Cd2Hg2MgTe5 (space group C2, monoclinic) by DD-r2SCANH with spin-orbit coupling -> theoretical E_g 1.10 eV
(0 0 1)-oriented InCoHf2 surface (space group C2/m, monoclinic) by RPBE -> ΔE_H (RPBE) -0.98 eV, E_ads of OH (RPBE) -2.10 eV, H adsorption energy minus OH adsorption energy (RPBE) 1.12 eV
ZrCuNaSe3 (space group Pnma, orthorhombic) by HSE06 -> theoretical E_g 1.00 eV; vs experiment: optical gap 1.0 eV (at an unstated temperature, by diffuse reflectance, on a powder)
Zn8SbO14B2H3 (space group P1, triclinic), no spin by r2SCANh -> theoretical minimum vertical gap between the valence and conduction bands 4.31 eV, density 4.34 g cm⁻³
K3Ta(O2)4 (space group I-42m) by HSE06 -> theoretical minimum vertical gap between the valence and conduction bands 5.55 eV, theoretical E_g^SOC 5.40 eV, density 3.78 g cm⁻³, formation energy with respect to competing phases 117 meV/atom
MgHgTe2 (space group I-42d) by HSE06 -> theoretical E_g 1.61 eV
(1 1 0)-oriented B2 PdZr surface by LDA -> work function Φ 3.93 eV
MnNi3Mg3O8 (space group R-3m, rhombohedral) by r2SCAN+U -> B_0 167 GPa
wurtzite-derived Mg2SbN3 (space group Cmc2_1, orthorhombic) by derived from a search for surface states (r2SCAN) (remark: may differ on a face or cut of like energy) -> fraction of the bulk semilocal band gap retained at the surface 99 %
tetraboron carbide (space group Cm, monoclinic), point defect S_i by the study of a defect (r2SCAN, against HSE06's band edges) -> E_form (mid-gap Fermi level, growth conditions favoring the defect) 7.66 eV, ΔE_f of the interstitial (E_F at mid-gap, μ of the pure element) 6.43 eV
ZnHfN2 (space group P3m1) by HSE06 -> theoretical minimum vertical gap between the valence and conduction bands 3.78 eV
Al8Ta12CN3 (space group R32, rhombohedral), no spin by r2SCAN -> formation energy -0.68 eV per atom
YSi3 (space group I4/mmm, tetragonal), point defect Se_i by r2SCAN (remark: with the framework broken) -> Se binding energy (one added atom) -0.82 eV
Na2Te4O9 (space group P-1), (-111) surface by r2SCAN -> surface energy per unit area 0.32 J/m²
LuLa3Se6 (space group Pnnm, orthorhombic) by r2SCAN -> B_0 63 GPa
TlNaO2 (space group R-3m, rhombohedral) by HSE06 -> theoretical E_g 1.78 eV
PbBa3N (space group P6_3/mmc, hexagonal) by r2SCAN -> volume 35.3 Å³/atom
Zn4TeSe2S (space group I-4, tetragonal) by HSE06+D3 -> theoretical minimum vertical gap between the valence and conduction bands 2.42 eV, theoretical E_g^SOC 2.24 eV, density 5.31 g cm⁻³, formation energy with respect to competing phases 25 meV/atom
VBr3 (space group R-3) by r2SCAN+rVV10 -> B_0 19 GPa
(1 2 1)-oriented AuPd4 surface (space group I4/m, tetragonal) by RPBE (remark: on (121), next to Pd) -> activation barrier E_a for dissociating gaseous H2O on the surface, calculated with the RPBE functional 1.10 eV, RPBE transition-state energy for H2O dissociation 1.10 eV, final-state energy E_FS for H2O dissociation (adjacent fragments, RPBE) 0.54 eV
(0001)-oriented Ti5In2N3 surface (space group R-3m, rhombohedral) by RPBE -> RPBE E_ads(N2, molecular) -1.99 eV
Al2Sr3P4 (space group C2/c, monoclinic) by r2SCAN+rVV10 -> acceptor ionisation energy in the hydrogen-like model 43.7 meV, acceptor Bohr radius 11.1 Å, hydrogenic donor binding energy 61.1 meV, a_B* of a hydrogen-like donor 8.2 Å, static dielectric constant for point-charge screening 14.5
Cu2Y5Te2 (space group Cmce, orthorhombic) by r2SCAN+rVV10 -> volume 25.8 Å³/atom
CTe7S16 (space group R-3m, rhombohedral) by HSE06+D3 -> magnetic moment per atom 0.00 μB/atom
SnPd6Sb (space group P4/mmm, tetragonal), point defect O_i by r2SCAN -> O binding energy (one added atom) -0.39 eV, partial atomic volume of a single added O atom 16.1 Å^3, change in total cell magnetisation on addition of one oxygen atom 0.00 μ_B
manganese dinitrate (space group Pa-3, cubic) by r2SCAN+U -> magnetic moment per atom 0.00 μB/atom
orthorhombic barium indium oxide by r2SCAN -> hydrogenic donor binding energy 24.2 meV, a_B* of a hydrogen-like donor 20.8 Å, static dielectric constant for point-charge screening 14.2
spinel Rh2MgO4 by HSE06 -> theoretical minimum vertical gap between the valence and conduction bands 3.12 eV
zinc-blende ZnSe (space group F-43m) by HSE06+D3 -> magnetic moment per atom 0.00 μB/atom
Y2SbS (space group Pnma, orthorhombic) by r2SCAN -> B_0 75 GPa
B2 InPd, point defect V_Pd× by r2SCAN with the RPA's correction -> V_Pd formation energy (RPA-corrected) 1.15 eV
Pd6La2B (space group R-3m, rhombohedral) by r2SCAN -> formation energy -0.76 eV per atom